First-principles data

1. CuHgGe2O6 [P2_1/c], temperature: 300: Boltzmann equation in PET-OMat, on a structure that the potential relaxed and DFT didn't share of the lattice thermal conductivity that is tunnelling between modes at 300 K by the Boltzmann equation in a learned potential 38.22 %, share of the heat-carrying phonons' scattering that is by four-phonon collisions at 300 K by the Boltzmann equation in a learned potential 11.4 %, free path beyond which half of the heat is carried at 300 K by the Boltzmann equation in a learned potential 7.4 nm, lattice thermal conductivity along a at 300 K by the Boltzmann equation in a learned potential 0.90 W/(m K), lattice thermal conductivity along b at 300 K by the Boltzmann equation in a learned potential 1.01 W/(m K), lattice thermal conductivity along c at 300 K by the Boltzmann equation in a learned potential 1.47 W/(m K)
2. spinel zinc cobaltite, temperature: 300: Boltzmann equation in PET-MAD, on a structure that the potential relaxed and DFT didn't share of the lattice thermal conductivity that is tunnelling between modes at 300 K by the Boltzmann equation in a learned potential 1.43 %, share of the heat-carrying phonons' scattering that is by four-phonon collisions at 300 K by the Boltzmann equation in a learned potential 3.6 %, free path beyond which half of the heat is carried at 300 K by the Boltzmann equation in a learned potential 173.8 nm, lattice thermal conductivity along a at 300 K by the Boltzmann equation in a learned potential 54.65 W/(m K), lattice thermal conductivity along b at 300 K by the Boltzmann equation in a learned potential 54.65 W/(m K), lattice thermal conductivity along c at 300 K by the Boltzmann equation in a learned potential 54.65 W/(m K)
3. Ba2MnO3 [C2/c], temperature: 300: Boltzmann equation in PET-OMat, on a structure that the potential relaxed and DFT didn't share of the lattice thermal conductivity that is tunnelling between modes at 300 K by the Boltzmann equation in a learned potential 30.00 %, share of the heat-carrying phonons' scattering that is by four-phonon collisions at 300 K by the Boltzmann equation in a learned potential 9.0 %, free path beyond which half of the heat is carried at 300 K by the Boltzmann equation in a learned potential 16.0 nm, lattice thermal conductivity along a at 300 K by the Boltzmann equation in a learned potential 1.23 W/(m K), lattice thermal conductivity along b at 300 K by the Boltzmann equation in a learned potential 1.13 W/(m K), lattice thermal conductivity along c at 300 K by the Boltzmann equation in a learned potential 1.43 W/(m K)
4. MgGa2GeN4 [I-4], temperature: 300: Boltzmann equation in PET-MAD, on a structure that the potential relaxed and DFT didn't share of the lattice thermal conductivity that is tunnelling between modes at 300 K by the Boltzmann equation in a learned potential 0.21 %, share of the heat-carrying phonons' scattering that is by four-phonon collisions at 300 K by the Boltzmann equation in a learned potential 2.1 %, free path beyond which half of the heat is carried at 300 K by the Boltzmann equation in a learned potential 266.6 nm, lattice thermal conductivity along a at 300 K by the Boltzmann equation in a learned potential 83.71 W/(m K), lattice thermal conductivity along b at 300 K by the Boltzmann equation in a learned potential 83.71 W/(m K), lattice thermal conductivity along c at 300 K by the Boltzmann equation in a learned potential 82.86 W/(m K)
5. PtSiS [Pmn2_1], temperature: 300: Boltzmann equation in PET-MAD, on a structure that the potential relaxed and DFT didn't share of the lattice thermal conductivity that is tunnelling between modes at 300 K by the Boltzmann equation in a learned potential 0.09 %, share of the heat-carrying phonons' scattering that is by four-phonon collisions at 300 K by the Boltzmann equation in a learned potential 3.4 %, free path beyond which half of the heat is carried at 300 K by the Boltzmann equation in a learned potential 188.4 nm, lattice thermal conductivity along a at 300 K by the Boltzmann equation in a learned potential 36.74 W/(m K), lattice thermal conductivity along b at 300 K by the Boltzmann equation in a learned potential 20.57 W/(m K), lattice thermal conductivity along c at 300 K by the Boltzmann equation in a learned potential 34.82 W/(m K)
6. lanthanum bismuth platinum oxide (LaBiPtO6) [P312], temperature: 300: Boltzmann equation in PET-MAD, on a structure that the potential relaxed and DFT didn't share of the lattice thermal conductivity that is tunnelling between modes at 300 K by the Boltzmann equation in a learned potential 2.08 %, share of the heat-carrying phonons' scattering that is by four-phonon collisions at 300 K by the Boltzmann equation in a learned potential 4.1 %, free path beyond which half of the heat is carried at 300 K by the Boltzmann equation in a learned potential 26.3 nm, lattice thermal conductivity along a at 300 K by the Boltzmann equation in a learned potential 6.11 W/(m K), lattice thermal conductivity along b at 300 K by the Boltzmann equation in a learned potential 6.11 W/(m K), lattice thermal conductivity along c at 300 K by the Boltzmann equation in a learned potential 4.56 W/(m K)
7. K4In4Ge12Si7 [P-43n], temperature: 300: Boltzmann equation in PET-MAD, on a structure that the potential relaxed and DFT didn't share of the lattice thermal conductivity that is tunnelling between modes at 300 K by the Boltzmann equation in a learned potential 13.27 %, share of the heat-carrying phonons' scattering that is by four-phonon collisions at 300 K by the Boltzmann equation in a learned potential 10.7 %, free path beyond which half of the heat is carried at 300 K by the Boltzmann equation in a learned potential 62.1 nm, lattice thermal conductivity along a at 300 K by the Boltzmann equation in a learned potential 1.65 W/(m K), lattice thermal conductivity along b at 300 K by the Boltzmann equation in a learned potential 1.65 W/(m K), lattice thermal conductivity along c at 300 K by the Boltzmann equation in a learned potential 1.65 W/(m K)
8. YScO2S [P3m1], temperature: 300: Boltzmann equation in PET-MAD, on a structure that the potential relaxed and DFT didn't share of the lattice thermal conductivity that is tunnelling between modes at 300 K by the Boltzmann equation in a learned potential 2.09 %, share of the heat-carrying phonons' scattering that is by four-phonon collisions at 300 K by the Boltzmann equation in a learned potential 5.3 %, free path beyond which half of the heat is carried at 300 K by the Boltzmann equation in a learned potential 20.7 nm, lattice thermal conductivity along a at 300 K by the Boltzmann equation in a learned potential 9.24 W/(m K), lattice thermal conductivity along b at 300 K by the Boltzmann equation in a learned potential 9.24 W/(m K), lattice thermal conductivity along c at 300 K by the Boltzmann equation in a learned potential 6.71 W/(m K)
9. copper palladium oxide (CuPdO2) [Pmmm], temperature: 300: Boltzmann equation in PET-MAD, on a structure that the potential relaxed and DFT didn't share of the lattice thermal conductivity that is tunnelling between modes at 300 K by the Boltzmann equation in a learned potential 0.30 %, share of the heat-carrying phonons' scattering that is by four-phonon collisions at 300 K by the Boltzmann equation in a learned potential 8.3 %, free path beyond which half of the heat is carried at 300 K by the Boltzmann equation in a learned potential 70.8 nm, lattice thermal conductivity along a at 300 K by the Boltzmann equation in a learned potential 31.48 W/(m K), lattice thermal conductivity along b at 300 K by the Boltzmann equation in a learned potential 58.06 W/(m K), lattice thermal conductivity along c at 300 K by the Boltzmann equation in a learned potential 34.48 W/(m K)
10. magnesium hafnium sulfide (Mg4HfS6) [C2/m], temperature: 300: Boltzmann equation in PET-MAD, on a structure that the potential relaxed and DFT didn't share of the lattice thermal conductivity that is tunnelling between modes at 300 K by the Boltzmann equation in a learned potential 13.00 %, share of the heat-carrying phonons' scattering that is by four-phonon collisions at 300 K by the Boltzmann equation in a learned potential 6.0 %, free path beyond which half of the heat is carried at 300 K by the Boltzmann equation in a learned potential 29.8 nm, lattice thermal conductivity along a at 300 K by the Boltzmann equation in a learned potential 2.76 W/(m K), lattice thermal conductivity along b at 300 K by the Boltzmann equation in a learned potential 3.42 W/(m K), lattice thermal conductivity along c at 300 K by the Boltzmann equation in a learned potential 2.94 W/(m K)
11. magnesium selenide [P6_3/mmc], temperature: 300: Boltzmann equation in PET-MAD, on a structure that the potential relaxed and DFT didn't share of the lattice thermal conductivity that is tunnelling between modes at 300 K by the Boltzmann equation in a learned potential 1.27 %, share of the heat-carrying phonons' scattering that is by four-phonon collisions at 300 K by the Boltzmann equation in a learned potential 15.8 %, free path beyond which half of the heat is carried at 300 K by the Boltzmann equation in a learned potential 43.0 nm, lattice thermal conductivity along a at 300 K by the Boltzmann equation in a learned potential 6.12 W/(m K), lattice thermal conductivity along b at 300 K by the Boltzmann equation in a learned potential 6.12 W/(m K), lattice thermal conductivity along c at 300 K by the Boltzmann equation in a learned potential 12.31 W/(m K)
12. Cs2Ag3In5Te10 [C2/c], temperature: 300: Boltzmann equation in PET-MAD, on a structure that the potential relaxed and DFT didn't share of the lattice thermal conductivity that is tunnelling between modes at 300 K by the Boltzmann equation in a learned potential 41.75 %, share of the heat-carrying phonons' scattering that is by four-phonon collisions at 300 K by the Boltzmann equation in a learned potential 15.5 %, free path beyond which half of the heat is carried at 300 K by the Boltzmann equation in a learned potential 24.4 nm, lattice thermal conductivity along a at 300 K by the Boltzmann equation in a learned potential 0.38 W/(m K), lattice thermal conductivity along b at 300 K by the Boltzmann equation in a learned potential 0.45 W/(m K), lattice thermal conductivity along c at 300 K by the Boltzmann equation in a learned potential 0.22 W/(m K)
13. lutetium stannate [Fd-3m], temperature: 300: Boltzmann equation in PET-MAD, on a structure that the potential relaxed and DFT didn't share of the lattice thermal conductivity that is tunnelling between modes at 300 K by the Boltzmann equation in a learned potential 18.36 %, share of the heat-carrying phonons' scattering that is by four-phonon collisions at 300 K by the Boltzmann equation in a learned potential 20.5 %, free path beyond which half of the heat is carried at 300 K by the Boltzmann equation in a learned potential 16.7 nm, lattice thermal conductivity along a at 300 K by the Boltzmann equation in a learned potential 3.02 W/(m K), lattice thermal conductivity along b at 300 K by the Boltzmann equation in a learned potential 3.02 W/(m K), lattice thermal conductivity along c at 300 K by the Boltzmann equation in a learned potential 3.02 W/(m K)
14. BaLuSn2SbTeO12 [P3], temperature: 300: Boltzmann equation in PET-MAD, on a structure that the potential relaxed and DFT didn't share of the lattice thermal conductivity that is tunnelling between modes at 300 K by the Boltzmann equation in a learned potential 3.42 %, share of the heat-carrying phonons' scattering that is by four-phonon collisions at 300 K by the Boltzmann equation in a learned potential 4.1 %, free path beyond which half of the heat is carried at 300 K by the Boltzmann equation in a learned potential 27.2 nm, lattice thermal conductivity along a at 300 K by the Boltzmann equation in a learned potential 5.94 W/(m K), lattice thermal conductivity along b at 300 K by the Boltzmann equation in a learned potential 5.94 W/(m K), lattice thermal conductivity along c at 300 K by the Boltzmann equation in a learned potential 2.49 W/(m K)
15. strontium aluminate [P2_1], temperature: 300: Boltzmann equation in PET-MAD, on a structure that the potential relaxed and DFT didn't share of the lattice thermal conductivity that is tunnelling between modes at 300 K by the Boltzmann equation in a learned potential 24.00 %, share of the heat-carrying phonons' scattering that is by four-phonon collisions at 300 K by the Boltzmann equation in a learned potential 8.0 %, free path beyond which half of the heat is carried at 300 K by the Boltzmann equation in a learned potential 13.1 nm, lattice thermal conductivity along a at 300 K by the Boltzmann equation in a learned potential 2.66 W/(m K), lattice thermal conductivity along b at 300 K by the Boltzmann equation in a learned potential 2.01 W/(m K), lattice thermal conductivity along c at 300 K by the Boltzmann equation in a learned potential 2.30 W/(m K)
16. zirconium nickel tin [F-43m], temperature: 300: Boltzmann equation in PET-MAD, on a structure that the potential relaxed and DFT didn't share of the lattice thermal conductivity that is tunnelling between modes at 300 K by the Boltzmann equation in a learned potential 0.90 %, share of the heat-carrying phonons' scattering that is by four-phonon collisions at 300 K by the Boltzmann equation in a learned potential 3.9 %, free path beyond which half of the heat is carried at 300 K by the Boltzmann equation in a learned potential 36.5 nm, lattice thermal conductivity along a at 300 K by the Boltzmann equation in a learned potential 14.44 W/(m K), lattice thermal conductivity along b at 300 K by the Boltzmann equation in a learned potential 14.44 W/(m K), lattice thermal conductivity along c at 300 K by the Boltzmann equation in a learned potential 14.44 W/(m K); vs experimental value: thermal conductivity 8.8 W/(m K) (half-Heusler, 298 K), thermal conductivity 11.4 W/(m K) (295 K, quoted from Shen et al.)
17. YSi8O [P-3m1], temperature: 300: Boltzmann equation in PET-MAD, on a structure that the potential relaxed and DFT didn't share of the lattice thermal conductivity that is tunnelling between modes at 300 K by the Boltzmann equation in a learned potential 0.82 %, share of the heat-carrying phonons' scattering that is by four-phonon collisions at 300 K by the Boltzmann equation in a learned potential 6.1 %, free path beyond which half of the heat is carried at 300 K by the Boltzmann equation in a learned potential 63.5 nm, lattice thermal conductivity along a at 300 K by the Boltzmann equation in a learned potential 36.78 W/(m K), lattice thermal conductivity along b at 300 K by the Boltzmann equation in a learned potential 36.78 W/(m K), lattice thermal conductivity along c at 300 K by the Boltzmann equation in a learned potential 12.83 W/(m K)
18. strontium zinc phosphide (SrZn2P2) [P-3m1], temperature: 300: Boltzmann equation in PET-MAD, on a structure that the potential relaxed and DFT didn't share of the lattice thermal conductivity that is tunnelling between modes at 300 K by the Boltzmann equation in a learned potential 1.19 %, share of the heat-carrying phonons' scattering that is by four-phonon collisions at 300 K by the Boltzmann equation in a learned potential 12.5 %, free path beyond which half of the heat is carried at 300 K by the Boltzmann equation in a learned potential 49.3 nm, lattice thermal conductivity along a at 300 K by the Boltzmann equation in a learned potential 10.09 W/(m K), lattice thermal conductivity along b at 300 K by the Boltzmann equation in a learned potential 10.09 W/(m K), lattice thermal conductivity along c at 300 K by the Boltzmann equation in a learned potential 7.75 W/(m K)
19. calcium beryllium phosphide (CaBe2P2) [P-3m1], temperature: 300: Boltzmann equation in PET-MAD, on a structure that the potential relaxed and DFT didn't share of the lattice thermal conductivity that is tunnelling between modes at 300 K by the Boltzmann equation in a learned potential 0.48 %, share of the heat-carrying phonons' scattering that is by four-phonon collisions at 300 K by the Boltzmann equation in a learned potential 5.5 %, free path beyond which half of the heat is carried at 300 K by the Boltzmann equation in a learned potential 34.6 nm, lattice thermal conductivity along a at 300 K by the Boltzmann equation in a learned potential 25.39 W/(m K), lattice thermal conductivity along b at 300 K by the Boltzmann equation in a learned potential 25.39 W/(m K), lattice thermal conductivity along c at 300 K by the Boltzmann equation in a learned potential 17.52 W/(m K)
20. dysprosium oxysulfide [P-3m1], temperature: 300: Boltzmann equation in PET-OMat, on a structure that the potential relaxed and DFT didn't share of the lattice thermal conductivity that is tunnelling between modes at 300 K by the Boltzmann equation in a learned potential 1.00 %, share of the heat-carrying phonons' scattering that is by four-phonon collisions at 300 K by the Boltzmann equation in a learned potential 6.0 %, free path beyond which half of the heat is carried at 300 K by the Boltzmann equation in a learned potential 54.2 nm, lattice thermal conductivity along a at 300 K by the Boltzmann equation in a learned potential 14.90 W/(m K), lattice thermal conductivity along b at 300 K by the Boltzmann equation in a learned potential 14.90 W/(m K), lattice thermal conductivity along c at 300 K by the Boltzmann equation in a learned potential 9.70 W/(m K)
21. La4O4S3 [Amm2], temperature: 300: Boltzmann equation in PET-MAD, on a structure that the potential relaxed and DFT didn't share of the lattice thermal conductivity that is tunnelling between modes at 300 K by the Boltzmann equation in a learned potential 3.80 %, share of the heat-carrying phonons' scattering that is by four-phonon collisions at 300 K by the Boltzmann equation in a learned potential 6.6 %, free path beyond which half of the heat is carried at 300 K by the Boltzmann equation in a learned potential 32.6 nm
22. calcium metaantimonate [P-31m], temperature: 300: Boltzmann equation in PET-MAD, on a structure that the potential relaxed and DFT didn't share of the lattice thermal conductivity that is tunnelling between modes at 300 K by the Boltzmann equation in a learned potential 1.96 %, share of the heat-carrying phonons' scattering that is by four-phonon collisions at 300 K by the Boltzmann equation in a learned potential 5.3 %, free path beyond which half of the heat is carried at 300 K by the Boltzmann equation in a learned potential 56.3 nm, lattice thermal conductivity along a at 300 K by the Boltzmann equation in a learned potential 18.31 W/(m K), lattice thermal conductivity along b at 300 K by the Boltzmann equation in a learned potential 18.31 W/(m K), lattice thermal conductivity along c at 300 K by the Boltzmann equation in a learned potential 6.58 W/(m K)
23. Be2GeO4 [R-3], temperature: 300: Boltzmann equation in PET-MAD, on a structure that the potential relaxed and DFT didn't share of the lattice thermal conductivity that is tunnelling between modes at 300 K by the Boltzmann equation in a learned potential 2.00 %, share of the heat-carrying phonons' scattering that is by four-phonon collisions at 300 K by the Boltzmann equation in a learned potential 3.0 %, free path beyond which half of the heat is carried at 300 K by the Boltzmann equation in a learned potential 241.2 nm, lattice thermal conductivity along a at 300 K by the Boltzmann equation in a learned potential 26.02 W/(m K), lattice thermal conductivity along b at 300 K by the Boltzmann equation in a learned potential 26.02 W/(m K), lattice thermal conductivity along c at 300 K by the Boltzmann equation in a learned potential 39.70 W/(m K)
24. barium strontium cobalt nitride (Ba3Sr2Co2N4) [Pccn], temperature: 300: Boltzmann equation in PET-OMat, on a structure that the potential relaxed and DFT didn't share of the lattice thermal conductivity that is tunnelling between modes at 300 K by the Boltzmann equation in a learned potential 21.72 %, share of the heat-carrying phonons' scattering that is by four-phonon collisions at 300 K by the Boltzmann equation in a learned potential 15.4 %, free path beyond which half of the heat is carried at 300 K by the Boltzmann equation in a learned potential 25.8 nm, lattice thermal conductivity along a at 300 K by the Boltzmann equation in a learned potential 1.14 W/(m K), lattice thermal conductivity along b at 300 K by the Boltzmann equation in a learned potential 1.12 W/(m K), lattice thermal conductivity along c at 300 K by the Boltzmann equation in a learned potential 1.30 W/(m K)
25. barium ruthenium oxide (Ba7Ru2O12) [P321], temperature: 300: Boltzmann equation in PET-MAD, on a structure that the potential relaxed and DFT didn't share of the lattice thermal conductivity that is tunnelling between modes at 300 K by the Boltzmann equation in a learned potential 23.44 %, share of the heat-carrying phonons' scattering that is by four-phonon collisions at 300 K by the Boltzmann equation in a learned potential 3.0 %, free path beyond which half of the heat is carried at 300 K by the Boltzmann equation in a learned potential 49.1 nm, lattice thermal conductivity along a at 300 K by the Boltzmann equation in a learned potential 1.62 W/(m K), lattice thermal conductivity along b at 300 K by the Boltzmann equation in a learned potential 1.62 W/(m K), lattice thermal conductivity along c at 300 K by the Boltzmann equation in a learned potential 1.44 W/(m K)
26. cesium zinc tin telluride (Cs2ZnSnTe4) [C2/c], temperature: 300: Boltzmann equation in PET-MAD, on a structure that the potential relaxed and DFT didn't share of the lattice thermal conductivity that is tunnelling between modes at 300 K by the Boltzmann equation in a learned potential 37.83 %, share of the heat-carrying phonons' scattering that is by four-phonon collisions at 300 K by the Boltzmann equation in a learned potential 12.6 %, free path beyond which half of the heat is carried at 300 K by the Boltzmann equation in a learned potential 14.4 nm, lattice thermal conductivity along a at 300 K by the Boltzmann equation in a learned potential 0.32 W/(m K), lattice thermal conductivity along b at 300 K by the Boltzmann equation in a learned potential 0.30 W/(m K), lattice thermal conductivity along c at 300 K by the Boltzmann equation in a learned potential 0.20 W/(m K)
27. ZnAlAsSe [Pmm2], temperature: 300: Boltzmann equation in PET-MAD, on a structure that the potential relaxed and DFT didn't share of the lattice thermal conductivity that is tunnelling between modes at 300 K by the Boltzmann equation in a learned potential 0.25 %, share of the heat-carrying phonons' scattering that is by four-phonon collisions at 300 K by the Boltzmann equation in a learned potential 10.0 %, free path beyond which half of the heat is carried at 300 K by the Boltzmann equation in a learned potential 209.5 nm, lattice thermal conductivity along a at 300 K by the Boltzmann equation in a learned potential 17.43 W/(m K), lattice thermal conductivity along b at 300 K by the Boltzmann equation in a learned potential 21.34 W/(m K), lattice thermal conductivity along c at 300 K by the Boltzmann equation in a learned potential 14.88 W/(m K)
28. TaCu3Po4 [Fmm2], temperature: 300: Boltzmann equation in PET-MAD, on a structure that the potential relaxed and DFT didn't share of the lattice thermal conductivity that is tunnelling between modes at 300 K by the Boltzmann equation in a learned potential 4.04 %, share of the heat-carrying phonons' scattering that is by four-phonon collisions at 300 K by the Boltzmann equation in a learned potential 16.1 %, free path beyond which half of the heat is carried at 300 K by the Boltzmann equation in a learned potential 32.7 nm, lattice thermal conductivity along a at 300 K by the Boltzmann equation in a learned potential 1.32 W/(m K), lattice thermal conductivity along b at 300 K by the Boltzmann equation in a learned potential 1.65 W/(m K), lattice thermal conductivity along c at 300 K by the Boltzmann equation in a learned potential 1.02 W/(m K)
29. ZnGeTeO6 [P42nm], temperature: 300: Boltzmann equation in PET-MAD, on a structure that the potential relaxed and DFT didn't share of the lattice thermal conductivity that is tunnelling between modes at 300 K by the Boltzmann equation in a learned potential 2.64 %, share of the heat-carrying phonons' scattering that is by four-phonon collisions at 300 K by the Boltzmann equation in a learned potential 3.8 %, free path beyond which half of the heat is carried at 300 K by the Boltzmann equation in a learned potential 65.2 nm, lattice thermal conductivity along a at 300 K by the Boltzmann equation in a learned potential 15.01 W/(m K), lattice thermal conductivity along b at 300 K by the Boltzmann equation in a learned potential 15.01 W/(m K), lattice thermal conductivity along c at 300 K by the Boltzmann equation in a learned potential 17.32 W/(m K)
30. lithium copper oxide (LiCuO2) [C2/m], temperature: 300: Boltzmann equation in PET-MAD, on a structure that the potential relaxed and DFT didn't share of the lattice thermal conductivity that is tunnelling between modes at 300 K by the Boltzmann equation in a learned potential 2.51 %, share of the heat-carrying phonons' scattering that is by four-phonon collisions at 300 K by the Boltzmann equation in a learned potential 15.3 %, free path beyond which half of the heat is carried at 300 K by the Boltzmann equation in a learned potential 12.6 nm, lattice thermal conductivity along a at 300 K by the Boltzmann equation in a learned potential 4.42 W/(m K), lattice thermal conductivity along b at 300 K by the Boltzmann equation in a learned potential 29.84 W/(m K), lattice thermal conductivity along c at 300 K by the Boltzmann equation in a learned potential 5.11 W/(m K)
31. WB6C6N6 [R-3], temperature: 300: Boltzmann equation in PET-MAD, on a structure that the potential relaxed and DFT didn't share of the lattice thermal conductivity that is tunnelling between modes at 300 K by the Boltzmann equation in a learned potential 1.02 %, share of the heat-carrying phonons' scattering that is by four-phonon collisions at 300 K by the Boltzmann equation in a learned potential 1.9 %, free path beyond which half of the heat is carried at 300 K by the Boltzmann equation in a learned potential 76.8 nm, lattice thermal conductivity along a at 300 K by the Boltzmann equation in a learned potential 101.07 W/(m K), lattice thermal conductivity along b at 300 K by the Boltzmann equation in a learned potential 101.07 W/(m K), lattice thermal conductivity along c at 300 K by the Boltzmann equation in a learned potential 19.41 W/(m K)
32. magnesium zirconium oxide (Mg4Zr13O30) [P-1], temperature: 300: Boltzmann equation in PET-MAD, on a structure that the potential relaxed and DFT didn't share of the lattice thermal conductivity that is tunnelling between modes at 300 K by the Boltzmann equation in a learned potential 59.51 %, share of the heat-carrying phonons' scattering that is by four-phonon collisions at 300 K by the Boltzmann equation in a learned potential 7.2 %, free path beyond which half of the heat is carried at 300 K by the Boltzmann equation in a learned potential 3.6 nm, lattice thermal conductivity along a at 300 K by the Boltzmann equation in a learned potential 1.75 W/(m K), lattice thermal conductivity along b at 300 K by the Boltzmann equation in a learned potential 1.79 W/(m K), lattice thermal conductivity along c at 300 K by the Boltzmann equation in a learned potential 1.63 W/(m K)